First-principles data

compound	space group	system	expt.	method	computed bandgap energy [eV]
monoclinic AuCuF6(1 1 0) surface	P21/c	8.6-Å-thick slab	-	r2SCAN meta-GGA	0.0
monoclinic RhSnY2(1 0 0) surface	P21/m	17.4-Å-thick slab	-	HSE06 hybrid DFT	0.0
orthorhombic PdPtZr2	Pmn21	-	-	HSE06 hybrid DFT	0.0
monoclinic Cd2CsNa2O4Rb	C2	-	-	evGW@r2SCAN	3.3
SiP	R-3m	sheet, 1 layer	bulk SiP (Cmc21): band gap = 1.71 eV	DFT-LDA	1.8
CaLa5	P4/mmm	(110) surface, 5.1 Å film	-	HSE06 hybrid DFT	0.0
hexagonal AuCu5	P-62m	-	-	HSE06 hybrid DFT	0.0
rhombohedral AgF2Ni	R-3m	-	-	HISS	0.0
monoclinic As2In2ORb2	C2/m	-	-	HSE06 hybrid DFT	1.6
monoclinic AsRuSb(0 1 0) surface	P21/c	12.8-Å-thick slab	-	HISS+SOC	0.8
thorium monocarbide	-	film, in (001) orientation,, thickness ≈ 8 Å, Nb substituted for the outermost Th	-	HSE06 hybrid DFT	0.0
tetragonal BTaW	P4/mbm	-	-	HSE06 hybrid DFT	0.0
tetragonal MoNNb(1 0 0) surface	P4/nmm	7.7-Å-thick slab	-	DFT (PBEsol)	0.0
tetragonal gadolinium niobate	I41/amd	-	GdNbO4 (monoclinic fergusonite, C2/c): band gap = 4.93 eV (powder, UV-vis diffuse reflectance)	N12-SX	5.6
monoclinic Cu2SSeSnTe2Zn	Cm	-	-	MS-PBEl	0.0
monoclinic C2GeSi7	Cm	-	-	GFN1-xTB (tight binding)	0.0
monoclinic S5Se5Sn4Ta	Cm	two-dimensional structure, number of layers: 1	-	HSE06+D3(BJ)	0.0
Ti3Ni	-	(001) film, about 8 Å thick, with Cu for the outermost Ni	-	HISS	0.0
monoclinic Al3CoTi4(0 1 0) surface	Cm	6.0-Å-thick slab	-	HSE06 hybrid DFT	0.0
trigonal AlFe2(0001) surface	P-3m1	5.1-Å-thick slab	-	HSE06 hybrid DFT	0.0
RbReO4	I41/a	(001) surface, 13.0 Å film	-	N12-SX	6.0
orthorhombic Ga4InP4Sb	Imm2	-	-	SCAN+rVV10	0.2
Pd5O8	F-43m	-	-	HSE06 hybrid DFT	0.8
monoclinic Nb2S7Se3Sn3	Cm	two-dimensional structure, 2-layer slab	-	HSE06+D3(BJ)	0.3
Ca3Ga4Al2	C2/m	(010) surface, 6.6 Å film	-	HSEsol	0.0
tetragonal GaHf2Nb(1 1 0) surface	P4/mmm	7.3-Å-thick slab	-	HSE06 hybrid DFT	0.0
tetragonal Cl3CuNa2	I4/mmm	-	-	HSE06 hybrid DFT	3.2
InGeTe3	P-31m	-	-	vdW-DF3-opt1	0.2
NbSeTe	R3m	sheet, 2 layers	-	HSE06+D3(BJ)	0.0
tetragonal I4LiMnNa	I-4	-	-	PBE0-1/3	5.8
trigonal CNNb2Ta2(11-20) surface	P3m1	6.2-Å-thick slab	-	HISS	0.0
L21 CuRh2Sn(1 1 0) surface	-	6.5-Å-thick slab	-	HSE06 hybrid DFT	0.0